First-principles data

crystal, symmetry, case, functional, remark, result, measured
orthorhombic scandium indium nitride (Sc₅InN₆), Pmmm, -, DD-r²SCANH, -, computed largest energy gap near the Fermi level 1.541 eV; computed HOMO-LUMO gap 1.541 eV, -
monoclinic magnesium zinc oxide (MgZn₆O₇), Cm, "neutral V_O (site 7 of 7), supercell size: 28 atoms", mBEEF, -, computed largest energy gap near the Fermi level 1.933 eV; computed HOMO-LUMO gap 1.933 eV, -
monoclinic SrZrGe₂O₇, C2, "Al_Ge, on 1 of 6 sublattice sites", hybrid DFT (HSE06), -, computed largest energy gap near the Fermi level 3.779 eV; computed HOMO-LUMO gap 2.100 eV; total spin magnetic moment of the cell 1 μB; highest spin moment of any atom 0.761 μB, -
tetragonal AZTS, I4̄2m, -, mBJ, -, computed largest energy gap near the Fermi level 1.247 eV; computed HOMO-LUMO gap 1.247 eV, -
hexagonal digallium trisulfide, -, "Al_Ga (site 2 of 2), on 1 of 12 sublattice sites", hybrid DFT (HSE06), -, computed largest energy gap near the Fermi level 2.970 eV; computed HOMO-LUMO gap 2.970 eV, "undoped Ga2S3 (monoclinic, Cc): band gap = 3.05 eV (single crystal, 300 K, thermoreflectance)"
ScInGaN3, C2, "neutral Sc vacancy (site 2 of 2), 48-atom cell", hybrid DFT (HSE06), -, computed largest energy gap near the Fermi level 2.983 eV; computed HOMO-LUMO gap 0.000 eV, -
triclinic NaPSe₃, P1̄, "neutral V_Na, supercell size: 30 atoms", hybrid DFT (HSE06), -, computed largest energy gap near the Fermi level 1.742 eV; computed HOMO-LUMO gap 0.000 eV, -
tetragonal lithium copper indium selenide (LiCuIn₂Se₄), I4̄2m, -, DD-PBE0, -, computed largest energy gap near the Fermi level 1.158 eV; computed HOMO-LUMO gap 1.158 eV, "LiCuIn2Se4 (alloy, I-42d): band gap = 1.5 eV"
orthorhombic calcium gallium aluminum sulfide (CaGaAlS₄), Cmcm, "neutral Sᵢ, supercell size: 56 atoms", hybrid DFT (HSE06), -, computed largest energy gap near the Fermi level 2.881 eV; computed HOMO-LUMO gap 2.881 eV, -
trigonal magnesium niobium oxide (Mg₃Nb₆O₁₁), P3̄m1, "Lu_Mg (6-fold site), on 1 of 6 sublattice sites", DFT (r2SCAN), -, computed largest energy gap near the Fermi level 0.419 eV; computed HOMO-LUMO gap 0.000 eV, -
tavorite-type LiFeSO₄F, -, "Nb_S, on 1 of 4 sublattice sites", HISS, doubtful, computed largest energy gap near the Fermi level 2.308 eV, -
trigonal Al₄GaB₇P₁₂, P3m1, middle dopant pair, hybrid DFT (HSE06), -, computed largest energy gap near the Fermi level 0.865 eV; computed HOMO-LUMO gap 0.865 eV, -
Zn6S5Se, P31m, "neutral Zn vacancy (site 1 of 3), 36-atom cell", DFT (r2SCAN), -, computed largest energy gap near the Fermi level 2.679 eV; computed HOMO-LUMO gap 0.000 eV, -
triclinic Rb₂K₄Tl₂SeCl₇, P1, distant dopant pair, hybrid DFT (HSE06), -, computed largest energy gap near the Fermi level 3.091 eV; computed HOMO-LUMO gap 3.091 eV; binding energy Eb of the defect pair (negative for attraction) -1.773 eV, -
zircon-type scandium orthovanadate, I4₁/amd, "Se_V, on 1 of 6 sublattice sites", hybrid DFT (HSE06), -, computed largest energy gap near the Fermi level 2.508 eV; computed HOMO-LUMO gap 0.975 eV; total spin magnetic moment of the cell 1 μB; highest spin moment of any atom 0.173 μB, "undoped ScVO4 (I41/amd): optical gap = 3.49 eV (77 K, lowest band of the luminescence excitation spectrum)"
cubic CaSiO3 perovskite, Pm-3m, "Y substituting for Ca, 12.5% Y", DFT (LDA), doubtful: the cell's symmetry or starting geometry may have kept it from a lower structure, computed largest energy gap near the Fermi level 3.728 eV, -
orthorhombic WSeTe, Pmmn, -, DFT (r2SCAN), -, computed largest energy gap near the Fermi level 0.999 eV; computed HOMO-LUMO gap 0.999 eV, -
In4Al7GeP12, P1, far pair, r²SCANh, -, computed largest energy gap near the Fermi level 1.241 eV; computed HOMO-LUMO gap 0.748 eV, -
rhombohedral rubidium bisulfide, R3m, "Cs_Rb, on 1 of 12 sublattice sites", DD-RSH-CAM, -, computed largest energy gap near the Fermi level 6.090 eV; computed HOMO-LUMO gap 6.090 eV, -
trigonal magnesium cadmium zinc oxide (MgCdZn₄O₆), P3, -, HISS, -, computed largest energy gap near the Fermi level 3.466 eV; computed HOMO-LUMO gap 3.466 eV, -
rhombohedral MnBi₂GeS₆, R3, "neutral V_S (2-fold site), supercell size: 30 atoms", hybrid DFT (HSE06), "not the ground state; doubtful: the cells may differ in a second way, such as a distortion that only some of them made, so their differences needn't come from the stated change", computed largest energy gap near the Fermi level 0.315 eV; computed HOMO-LUMO gap 0.315 eV; total spin magnetic moment of the cell 13 μB; highest spin moment of any atom 4.424 μB, -
Hg2Mo2O7, P2/c, -, DD-PBE0, -, computed largest energy gap near the Fermi level 3.470 eV; computed HOMO-LUMO gap 3.470 eV, -
trigonal BaSrS₂O₈, P3̄m1, "Se_S, on 1 of 6 sublattice sites", vdW-DF2, -, computed largest energy gap near the Fermi level 4.426 eV; computed HOMO-LUMO gap 4.426 eV, -
orthorhombic scandium vanadium oxide (Sc₃VO₇), C222₁, "Sn_V, on 1 of 4 sublattice sites", hybrid DFT (HSE06), -, computed largest energy gap near the Fermi level 2.950 eV; computed HOMO-LUMO gap 0.000 eV, -